Simulation summary

| compound | space group | theory | bulk elastic modulus [GPa] | measured |
|---|---|---|---|---|
| monoclinic CaLa(O2)2F | Cm | DFT (r2SCAN) | 108 | - |
| monoclinic Ti2O2N | C2/c | DFT (r2SCAN) | 230 | - |
| monoclinic LiMg2GeP3 | Cc | DFT (r2SCAN) | 61 | - |
| monoclinic PtSi2As2 | P21/c | DFT (r2SCAN) | 121 | - |
| NbSeBr3 | P2/c | r2SCAN+rVV10 | 17 | - |
| orthorhombic BaIr2B2 | Fddd | DFT (r2SCAN) | 164 | - |
| tetragonal SrN2 | I4/mmm | DFT (r2SCAN) | 75 | bulk modulus 78 GPa (298 K, synchrotron powder XRD in a diamond-anvil cell) |
| cubic Ag3Ge2Si3P6 | I-43m | r2SCAN+rVV10 | 84 | - |
| orthorhombic YScTe2 | Pmma | DFT (r2SCAN) | 65 | - |
| monoclinic HgV2O6 | C2/m | r2SCAN+U | 33 | - |
| orthorhombic Ac2CuSbTe2Se3 | Pnma | DFT (r2SCAN) | 47 | - |
| PoO2 | Pbca | DFT (r2SCAN) | 70 | - |
| Mg2NiO3 | Immm | r2SCAN+U | 181 | - |
| orthorhombic Ba2Nb5V3O12 | Cmmm | DFT (r2SCAN) | 207 | - |
| hexagonal CaAl2N2 | P63/mmc | DFT (r2SCAN) | 140 | - |
| hexagonal Pr23Os7Tl4 | P63mc | DFT-PBEsol | 61 | - |
| rhombohedral ScTa2N3 | R-3m | DFT (r2SCAN) | 315 | - |
| Zr3GaO | Cmcm | DFT (r2SCAN) | 153 | - |
| trigonal CaBi6S4 | P-3m1 | DFT (r2SCAN) | 26 | - |
| orthorhombic AgZn3 | Pmm2 | DFT (r2SCAN) | 101 | - |
| monoclinic Cu2In4Se7 | C2 | r2SCAN+rVV10 | 45 | - |
| rhombohedral Hf2Co3InSn | R3m | DFT (r2SCAN) | 130 | - |
| rhombohedral YInTe2 | R-3m | DFT (r2SCAN) | 32 | - |
| orthorhombic NbNiIr | Pnma | DFT (r2SCAN) | 251 | - |
| rocksaline MgMoN2 | - | r2SCAN+rVV10 | 269 | - |
| orthorhombic AlIrSe3 | Pnma | r2SCAN+rVV10 | 40 | - |
| monoclinic KSb3S5 | P21/c | r2SCAN+rVV10 | 20 | - |
| Sr8LaY7Te4S12 | R3m | DFT-PBEsol | 67 | - |
| tetragonal Li2AgTaTe4 | P-42m | DFT (r2SCAN) | 14 | - |
| BaSn7S8 | Cm | r2SCAN+rVV10 | 33 | - |
| tetragonal WMoSi4 | P4/mmm | DFT (r2SCAN) | 227 | - |
| trigonal ZnBe5Te6 | P3m1 | DFT (r2SCAN) | 57 | - |